{"formula": "BaSb2", "sg": "Cmmm", "xc": "PBE", "volume [A^3/atom]": 37, "experimental value": "BaSb2 (P21/m): volume 34.73 Å³/atom (293 K, diffraction)"}
{"formula": "tetragonal CuRuTaTi", "sg": "P4mm, #99", "xc": "PET-OMat-S (machine-learned potential)", "volume [A^3/atom]": 15}
{"formula": "trigonal CCl₂Ga₂", "sg": "P-3m1, #164", "xc": "LDA", "remark": "doubtful: it includes the strain energy of another functional's geometry", "heat of formation [eV per atom]": -0.3}
{"formula": "trigonal Cd₂Hg₂S₃Se", "sg": "P3m1, #156", "xc": "Stillinger-Weber (force field)", "remark": "without LO-TO splitting", "top zone-centre optical mode [1/cm]": 372}
{"formula": "Mg3Hg3Se2Te4", "sg": "P3m1", "case": "on the lattice of Cd3Hg3Se2Te4", "xc": "HSE06", "calculated Eg [eV]": 0.9}
{"formula": "cassiterite (tin dioxide)", "xc": "PBEsol", "Hill-averaged shear modulus GH [GPa]": 87.75, "polycrystalline Young's modulus (Hill) [GPa]": 228.2, "elastic modulus C11 [GPa]": 228.7, "elastic modulus C12 [GPa]": 161.3, "elastic modulus C13 [GPa]": 142.9, "elastic modulus C33 [GPa]": 402.8, "experimental value": "shear modulus 101.8 GPa (rutile), Young's modulus 262 GPa (single crystal, Voigt-Reuss-Hill average of ultrasonic elastic constants), C11 261.7 GPa (cassiterite (rutile structure), 298 K), C12 177.2 GPa (single crystal), C13 155.5 GPa (single crystal), C33 449.6 GPa (single crystal)"}
{"formula": "GeBiSbTe4", "sg": "R-3m", "case": "-1% uniaxial strain along [1-100]", "xc": "HSE03", "calculated Eg [eV]": 0.6, "experimental value": "unstrained GeBiSbTe4 (trigonal, R-3m): band gap 0.2 eV"}
{"formula": "cubic magnesium", "sg": "Im-3m, #229", "xc": "rev-vdW-DF2", "DOS near EF (about ±0.2 eV) [states/eV per atom]": 0.384}